Volume, by material and method

CsMnP4O12 (P21). Experiment gives 14.21 Å³/atom (diffraction). Calculations give 14.43 Å³/atom with r²SCAN+U.

Sr4Mn3O10 (Cmce). Measurements give 12.58 Å³/atom (293 K, diffraction). Calculations give 12.59 Å³/atom with r²SCAN+U.

C4H7O4N7 (P-1). In the lab it is 9.74 Å³/atom (173 K, diffraction). Calculations give 9.14 Å³/atom with r²SCAN+rVV10.

Cs2MoC2O4S5 (Pna21). In the lab it is 22.09 Å³/atom (diffraction). Calculations give 22.95 Å³/atom with r²SCAN.

AgInP2O7 (P21/c). Experiment gives 12.82 Å³/atom (296 K, diffraction). Calculations give 12.95 Å³/atom with r²SCAN.

AgC2N3 (Pnma). Measurements give 14.53 Å³/atom (diffraction). Calculations give 15.14 Å³/atom with PBEsol, 13.72 Å³/atom with r²SCAN+rVV10+SOC, 14.55 Å³/atom with r²SCAN, 14.6 Å³/atom with PET-MAD-S 1.6 (machine-learned potential), 13.72 Å³/atom with r²SCAN+rVV10 and 14.6 Å³/atom with PET-OMat-S+D3(BJ) (machine-learned potential).

Cu(C2SO4F3)2·4H2O (P-1). In the lab it is 11.55 Å³/atom (293 K, diffraction). Calculations give 10.43 Å³/atom with r²SCAN+U+rVV10 and 10.44 Å³/atom with r²SCAN+rVV10.

Na4OBr2 (I4/mmm). Experiment gives 21.77 Å³/atom (diffraction). Calculations give 21.77 Å³/atom with HSE06, 20.02 Å³/atom with LDA, 21.43 Å³/atom with PBEsol, 22.41 Å³/atom with MACE-MPA-0 (machine-learned potential), 21.33 Å³/atom with r²SCAN, 22.36 Å³/atom with PBE, 20.92 Å³/atom with r²SCAN+rVV10 and 21.49 Å³/atom with PET-OMAD-S (machine-learned potential).

Sm2Mn3Sb4S12 (C2/m). In the lab it is 22.05 Å³/atom (293 K, diffraction). Calculations give 23.12 Å³/atom with revPBE, 21.61 Å³/atom with r²SCAN+rVV10, 19.93 Å³/atom with LDA, 22.11 Å³/atom with r²SCAN, 21.39 Å³/atom with optB86b-vdW, 22.25 Å³/atom with HSE06, 22.22 Å³/atom with PBE and 22.3 Å³/atom with PBE0.

C5H11N2O5P (P-1). In the lab it is 9.31 Å³/atom (120 K, diffraction). Calculations give 8.93 Å³/atom with r²SCAN+rVV10.

HgCl2 (Pnma). Experiment gives 27.37 Å³/atom (diffraction). Calculations give 24.42 Å³/atom with LDA, 31.94 Å³/atom with HSE06, 27.87 Å³/atom with SCAN, 27.78 Å³/atom with PET-OMat-S+D3(BJ) (machine-learned potential), 28.16 Å³/atom with r²SCAN, 27.45 Å³/atom with rev-vdW-DF2, 27.06 Å³/atom with HSE06+D3 and 27.74 Å³/atom with PBE+D3.

KCu2NbSe4 (Ama2). In the lab it is 25.42 Å³/atom (diffraction). Calculations give 27.57 Å³/atom with MACE-MPA-0 (machine-learned potential), 26.19 Å³/atom with r²SCAN, 25.27 Å³/atom with r²SCAN+rVV10, 27.11 Å³/atom with PBE, 26.26 Å³/atom with r²SCANh and 26.81 Å³/atom with PET-OMat-S (machine-learned potential).

sodium beta-alumina (NaAl11O17). Measurements give 10.53 Å³/atom (diffraction). Calculations give 10.49 Å³/atom with r²SCAN+D4, 10.68 Å³/atom with AM05, 10.34 Å³/atom with LDA, 10.7 Å³/atom with B3LYP, 10.9 Å³/atom with BEEF-vdW, 10.94 Å³/atom with rVV10, 10.87 Å³/atom with PBE and 10.64 Å³/atom with PBEsol.

hexagonal NbSi2. Experiment gives 14.60 Å³/atom (diffraction). Calculations give 14.74 Å³/atom with PBE, 14.49 Å³/atom with r²SCAN+rVV10, 14.14 Å³/atom with LDA, 14.27 Å³/atom with HISS+SOC, 14.68 Å³/atom with MACE-MPA-0 (machine-learned potential), 14.56 Å³/atom with r²SCAN, 14.38 Å³/atom with PBEsol and 14.43 Å³/atom with HSE06.

Dy2Al3Si2 (C2/m). Experiment gives 18.85 Å³/atom (diffraction) and 18.78 Å³/atom (diffraction). Calculations give 18.87 Å³/atom with r²SCAN.

C10H7F3N2O2 (P21). Measurements give 11.67 Å³/atom (293 K, diffraction). Calculations give 10.66 Å³/atom with r²SCAN+rVV10.